{"compound": "Sr4CaHg", "space_group": "P4/mmm", "method": "HSE06", "min. optical phonon freq. at Γ (imag. as negative) [cm^-1]": 33.15}
{"compound": "C18H10Cl2", "space_group": "P-1", "method": "HSE06+D3", "calculated electronic band gap [eV]": 1.80}
{"compound": "Gd2CrO6", "space_group": "I-42m", "system": "on the lattice of Gd2MoO6", "method": "HSE06", "calculated electronic band gap [eV]": 3.52}
{"compound": "BiTe2Cl4", "space_group": "#2", "method": "HSE06+D3", "atomic volume [Å^3/atom]": 34.2}
{"compound": "NaLi2LuP2", "space_group": "#164", "method": "MACE-MPA-0 (machine-learned potential)", "remark": "without LO-TO splitting", "highest phonon wavenumber at q = 0 (without LO–TO splitting) [cm^-1]": 457}
{"compound": "TiPt2S4Te2", "space_group": "#12", "method": "r²SCAN+D3(BJ)", "remark": "doubtful: the gap is so narrow that the bands may be inverted", "directional harmonic mean hole mass ⟨1/m_h*⟩⁻¹ [m₀]": 0.373}
{"compound": "CTe2", "space_group": "P42/mnm", "system": "at 8 GPa", "method": "r²SCAN+D3(BJ)", "atomic volume [Å^3/atom]": 22.9}
{"compound": "CsCuF6", "space_group": "#148", "system": "same cell size and shape as CsAuF6", "method": "HSE06", "remark": "doubtful", "CBM effective mass [m₀]": 3.78}
{"compound": "xenon (Xe)", "space_group": "#229", "measured": "Xe (solid, Fm-3m): refractive index 1.443 (at 546.1 nm, solid at the triple point)", "method": "QSGW", "strong-absorption onset (α = 10 μm⁻¹) [eV]": 10.73, "reflectance at 589 nm [%]": 3.066, "real refractive index (589 nm)": 1.425, "589 nm extinction coefficient": 0.000, "real refractive index (193 nm)": 1.504, "193 nm extinction coefficient": 0.000}
{"compound": "CaZnGe2O6", "space_group": "#148", "method": "HSE06", "calculated E_g^dir [eV]": 5.265, "directional harmonic mean hole mass ⟨1/m_h*⟩⁻¹ [m₀]": 1.972, "VRH shear modulus G [GPa]": 62.13, "aggregate Young's modulus Y (VRH) [GPa]": 159.5, "single-crystal elastic constant C11 [GPa]": 307.4, "single-crystal elastic constant C12 [GPa]": 108.8}
{"compound": "Rb2MgCaF6", "space_group": "#225", "method": "PBEsol", "bulk modulus K [GPa]": 62}
{"compound": "Li6AsBi", "space_group": "#187", "method": "PET-OMat-S+D3(BJ) (machine-learned potential)", "atomic volume [Å^3/atom]": 17.1}
{"compound": "Sn3Ge2SiN8", "space_group": "#160", "method": "PET-OMat-S (machine-learned potential)", "remark": "without LO-TO splitting", "highest phonon wavenumber at q = 0 (without LO–TO splitting) [cm^-1]": 742}
{"compound": "indium trifluoride (InF3)", "space_group": "#167", "system": "+1.5% (0001) biaxial strain", "measured": "unstrained InF3 (R-3c): volume 15.19 Å³/atom (diffraction)", "method": "PET-OMat-S (machine-learned potential)", "atomic volume [Å^3/atom]": 16.5}
{"compound": "Zn2Hg2STe3", "space_group": "#156", "method": "Stillinger-Weber (force field)", "remark": "without LO-TO splitting", "highest phonon wavenumber at q = 0 (without LO–TO splitting) [cm^-1]": 392}
{"compound": "Mg2ScAg", "space_group": "#139", "method": "PET-OMat-S (machine-learned potential)", "min. optical phonon freq. at Γ (imag. as negative) [cm^-1]": 53.74}
{"compound": "Sc4PdCu2Ga", "space_group": "#166", "method": "PET-OMAD-S (machine-learned potential)", "single-crystal elastic constant C44 [GPa]": 38.34, "Poisson's ratio (Hill)": 0.306, "polycrystalline longitudinal sound velocity [km/s]": 5.080, "v_t (polycrystal) [km/s]": 2.684, "Debye characteristic temperature from elastic data [K]": 346.0}
{"compound": "La5V2O12", "space_group": "C2/m", "system": "spins ferromagnetic", "method": "r2SCAN", "total magnetic moment per atom [Bohr magnetons per atom]": 0.05}
{"compound": "MoWPt4Si6", "space_group": "#6", "system": "-2% (001) biaxial strain", "method": "PET-OMAD-S (machine-learned potential)", "strain energy [meV/atom]": 14.11, "average in-plane stress (σ_xx + σ_yy)/2 (tensile > 0) [GPa]": -7.859}
{"compound": "In2AlAs3", "space_group": "#44", "method": "AM05", "atomic volume [Å^3/atom]": 26.7}
{"compound": "Ir2Co8NiRu", "space_group": "#5", "method": "PBEsol+DMFT", "largest persistent d-electron local moment in the paramagnet [μ_B]": 0.647, "largest instantaneous d-shell magnetic moment [μ_B]": 1.600, "quasiparticle mass enhancement 1/Z": 1.844}
{"compound": "SrMnSn3", "space_group": "#221", "system": "same cell size and shape as SrMnGa3", "method": "PBEsol", "bulk modulus K [GPa]": 155}
{"compound": "tin sesquiselenide (Sn2Se3)", "space_group": "#166", "method": "r²SCAN+rVV10", "calculated electronic band gap [eV]": 0.00}
{"compound": "PbHgTe2", "space_group": "#12", "method": "OFR2", "calculated electronic band gap [eV]": 0.00}